Measurements on undoped BaZrO3 (perovskite, Pm-3m) find a band gap of 5.0 eV (powder, optical spectroscopy). At the DFT-r2SCAN level, a substitutional scandium impurity at the zirconium site (Sc_Zr) in BaZrO3 (Imma, orthorhombic) (1 in 8) (remark: doubtful: the moment doesn't fit the electron count, so bands are partly filled on this k-mesh) shows a calculated widest gap near the Fermi level of 3.768 eV and a calculated gap between filled and empty levels of 0.000 eV.
At the TPSS level, GeS2 (Fdd2, orthorhombic) shows a calculated smallest direct gap of 2.719 eV.
According to DFT-HSE06, a neutral phosphorus vacancy (V_P) in MnPdP (P4/nmm, tetragonal) (24-atom cell) has a density of states within about 0.4 eV of the Fermi level of 0.317 states/eV per atom, a spin polarisation near the Fermi level of -7.73 %, a net spin moment of the cell of 23.23 μB and a largest spin moment on one atom of 3.481 μB.
At the DFT-r2SCAN level, the (10-10) facet of GdPdIn (P-62m, hexagonal) (13.1 Å film) shows a magnetic moment of 2.51 μB per atom.
According to r²SCAN+rVV10, FeRhCo2 (I-4m2, tetragonal) has a calculated band gap of 0.00 eV.
According to PET-MAD-S 1.6 (machine-learned potential), ScInTe2 (R-3m) has a bulk modulus of 35 GPa.
According to DFT-r2SCAN, Y2CoNiB2N2 (P-4m2) has a lattice constant a of 3.469 Å and a lattice constant c of 7.473 Å.
At the DFT (LDA) level, a neutral Sc vacancy (site 1 of 2) in ScAlN2 (R3m) (32-atom cell) (remark: doubtful: the moment doesn't fit the electron count, so bands are partly filled on this k-mesh) shows a net spin moment of the cell of 1.125 μB and a largest spin moment on one atom of 0.813 μB.
According to DFT-HSE06, a substitutional sulfur impurity at the oxygen site (S_O) (site 2 of 3) in orthorhombic Ba2SiO4 (1 in 16) has a lattice constant a of 7.804 Å, a lattice constant b of 5.811 Å, a lattice constant c of 10.33 Å, a mean distance from the doped site to its nearest neighbour of 2.076 Å and a change in volume per atom of 4.525 %.
According to DFT-r2SCAN, the (111) surface of RaF2 (Fm-3m) (11.0 Å film) has a surface energy of 0.31 J/m².
At the DFT-r2SCAN level, a neutral zirconium vacancy (V_Zr) in Sr2ScZrO6 (P2_1/c, monoclinic) (40-atom cell, from the pure elements) shows a formation energy of 18.65 eV.
At the DFT-r2SCAN level, neutral interstitial zinc (Zn_i) in ZnIn5Te8 (C2, monoclinic) (28-atom cell) (remark: doubtful: a reported test of magnetic order or of stability may not show what is said of it) shows a density of states within about 0.4 eV of the Fermi level of 0.106 states/eV per atom.
At the BEEF-vdW level, the (0 1 0) facet of UCoGe (Pnma, orthorhombic) (6.5 Å film) shows a magnetic moment of 0.46 μB per atom.
According to DFT-HSE06, HfSn2SiO8 (Immm, orthorhombic) (remark: doubtful: it includes the strain energy of another functional's geometry) has an energy of mixing from Sn3SiO8 and Hf3SiO8 in the Immm structure of 12.03 meV/atom.
According to DFT-r2SCAN, a neutral aluminum-on-tantalum antisite defect (Al_Ta) in TaAl2C2 (P6_3/mmc, hexagonal) (40-atom cell) (remark: doubtful: the average over energy may be far from the value at the Fermi level itself, and can even change the other way) has a density of states within about 0.4 eV of the Fermi level of 0.182 states/eV per atom.
According to DFT (LDA), FeCo3B4 (Pm) has a density of states within about 0.4 eV of the Fermi level of 0.710 states/eV per atom, a spin polarisation near the Fermi level of -23.51 % and a largest spin moment on one atom of 0.824 μB.
According to rev-vdW-DF2, SnGeS2SeTe (P1, triclinic) has a volume of 24.9 Å³ per atom.
As measured, undoped Al2SiO5 (Pnma) has a band gap of 9.1 eV (single crystal, XPS valence edge plus core-level electron energy loss onset). According to DFT-HSE06, Ni substituting for Al (6-fold site) in sillimanite (Al2SiO5) (Pnma) (1 in 8) (remark: doubtful) has a calculated widest gap near the Fermi level of 2.767 eV.
At the DFT (LDA) level, AlB2-type VB2 (P6/mmm, hexagonal) shows a density of states within about 0.2 eV of the Fermi level of 0.410 states/eV per atom and a mean Fermi velocity of 4.845 10⁵ m/s.
At the SevenNet-l3i5 (machine-learned potential) level, a substitutional cobalt impurity at the manganese site (Co_Mn) in θ-MnN (1 in 16) (remark: doubtful) shows a substitution energy of 1.32 eV.
At the DFT-PBEsol level, a neutral Ar interstitial in Ta4Ni5Sn5 (I-4) (28-atom cell) shows a calculated widest gap near the Fermi level of 0.356 eV and a calculated gap between filled and empty levels of 0.356 eV.
According to PBEsol+DMFT, SrPd2SnAs (Fmm2, orthorhombic) has a calculated band gap of 0.00 eV.
According to DFT-r2SCAN, a substitutional germanium impurity at the aluminum site (Ge_Al) in Ba2ZnAl (R3m, rhombohedral) (1 in 7) has a lattice constant a of 4.537 Å, a lattice constant c of 27.48 Å, a mean distance from the doped site to its 3 nearest neighbours of 2.630 Å and a change in volume per atom of -0.833 %.
At the PET-OMat-S (machine-learned potential) level, the (010) surface of BiIn2GaS6 (P21/m) (5.7 Å film) shows a surface energy of 0.39 J/m².